gallium antimonate (100) in I4_1md by band alignment in G0W0 (on r2SCAN's bands) => G₀W₀ ionisation potential (IP) 9.59 eV, G0W0 electron affinity of the most stable surface 6.08 eV
WS2 with Nb impurities at 10^20.6 cm⁻³, grown at 675 °C under conditions corresponding to 0.1 on a scale from anion-poor (0) to anion-rich (1) by our DFT code (r2SCAN) (remark: an upper limit) => log₁₀ of the concentration of compensating charges in cm⁻³ 12
CdRh2S4 in Fd-3m, H(i) by the study of a defect (r2SCAN+rVV10, against HSE06's band edges) => mid-gap defect formation energy in the most favourable chemical-potential limit 1.67 eV
Ag6Cr2O9 in Fm-3m, neutral V(O) by r2SCAN+U => vacancy-induced change in total magnetic moment 0.00 μB
cubic yttrium hydride oxide in F-43m by an estimate of Ce³⁺'s light (PBEsol ΔSCF and a learned potential's force constants) => estimated Ce³⁺ Stokes shift 0.21 eV, estimated PL linewidth of each Ce(III) doublet component at room temperature 256 meV
Nb5AlSn3 in Imm2 by DFT (r2SCAN) => mass density 8.03 g/cm^3, energy above the convex hull of competing phases 131 meV atom⁻¹, E_coh 5.19 eV/atom, density of states at the Fermi level 0.37 per eV per atom
RbAcRh4As4 in P4/mmm by r2SCAN+rVV10 => E_form -0.81 eV/atom
NbS2Cl2 in P-1 by r2SCAN+rVV10 => atomic volume 22.0 A^3/atom; vs observed: NbS2Cl2 (C2/m): volume 21.90 Å³/atom (diffraction)
InP: InP with 1 Mg, 1 P and 1 Zn added, and 2 In removed, in charge state −1, structure e15525 by our DFT code (PBEsol) => net change in energy since the start -0.09 eV
Pd6InPo2 in I4mm by DFT (r2SCAN) => net magnetic moment μ 0.00 Bohr magnetons per atom
Nb4CuSn2Si in I4/mcm by DFT (r2SCAN) => atomic volume 17.4 A^3/atom
Ca3Pd13Sb2 in Cmmm, H(i) by DFT (r2SCAN) => binding energy of an extra hydrogen atom to the host lattice 0.16 eV, ΔV on adding one H atom 4.3 Å3, change in total magnetic moment of the cell on adding one H atom 0.00 μB
YThH4 in P4/mmm by r2SCAN+rVV10 => mass density 7.14 g/cm^3, energy above the convex hull of competing phases -2 meV atom⁻¹, E_coh 4.05 eV/atom, density of states at the Fermi level 0.22 per eV per atom
SmNiGe in Pnma by DFT (PBEsol) => mass density 8.72 g/cm^3, density of states at the Fermi level 0.80 per eV per atom
barytocalcite barium calcium carbonate by DFT (r2SCAN) => depth of the hole polaron level 2.10 eV, self-trapping energy E_ST of a hole 0.84 eV
CaRh in Pm-3m by r2SCAN+rVV10 => theoretical bandgap 0.00 eV
Rh4Cu2Ge2H in C2, no spin by DFT (r2SCAN) => atomic volume 12.2 A^3/atom
CdNiO3 in R-3 by r2SCAN+U => E_form -0.95 eV/atom
Zr2Te2BrCl in Pmn21 by r2SCAN+rVV10 => mass density 5.58 g/cm^3, energy above the convex hull of competing phases 51 meV atom⁻¹, E_coh 4.67 eV/atom, density of states at the Fermi level 0.47 per eV per atom
ZrCu2Zn in Fm-3m by DFT (r2SCAN) => E_form -0.25 eV/atom
4H polytype of SiC containing 10^20.23 Al dopant atoms/cm³ after growth at 2200 °C with anion share 1 by VASP (PBEsol with hybrid band edges) => log10 of the free hole concentration p in cm⁻³ 17.87, log₁₀ of the concentration of compensating charges in cm⁻³ 17.94, supersaturation of the dopant -0.101 eV
uranyl bromide in R-3m by r2SCAN+rVV10 => atomic volume 22.1 A^3/atom
KNaTiO3 in C2/c by DFT (r2SCAN) => atomic volume 14.2 A^3/atom
Re5Ga4Si6 (001) in P4/n by RPBE => energy of carbon adsorption with the revised Perdew–Burke–Ernzerhof (RPBE) functional 2.37 eV, energy of oxygen adsorption with the revised Perdew–Burke–Ernzerhof (RPBE) functional -0.13 eV, DFT-RPBE ΔΔE_ads(C − O) 2.50 eV
IrPtSi3 in Pnma by DFT (r2SCAN) => atomic volume 15.4 A^3/atom
Sr2MgBr6 in P2_1/c by r2SCAN+U ΔSCF, scaled to measurement => estimated E_abs (Eu²⁺, lowest 4f→5d) 3.20 eV
AgPaTe3 in Cmcm by r2SCAN+rVV10 => energy above the convex hull of competing phases 20 meV atom⁻¹
RbLi2Bi (001) in Pmmn by r2SCAN+rVV10 => semilocal IP 2.24 eV, semilocal EA 1.38 eV
complex of NV⁻ and a side-position Si impurity in diamond at an applied strain of (+1, +1, +0.5)% by r2SCAN hyperfine tensor with core polarisation => A_iso(¹³C, C1) 138 MHz
Rh on Rh(100), at 680 K and 3 ML/s by VASP (PBE) => intralayer diffusion barrier 0.800 eV, migration barrier over a descending step 1.03 eV, base-10 logarithm of the areal density of islands in cm⁻² 12.37, exposed seed fraction at a nominal coverage of 1 ML 26.1 %, atoms incorporated in the seed via site exchange 0.0 %
MoS2: monolayer MoS2 with 2 O and 1 H added, and 1 Mo removed, structure c7548f by our DFT code (PBEsol) => net change in energy since the start -4.30 eV
CuCr2O7 in C2/c, neutral O vacancy, O-rich by r2SCAN+U => formation energy 1.58 eV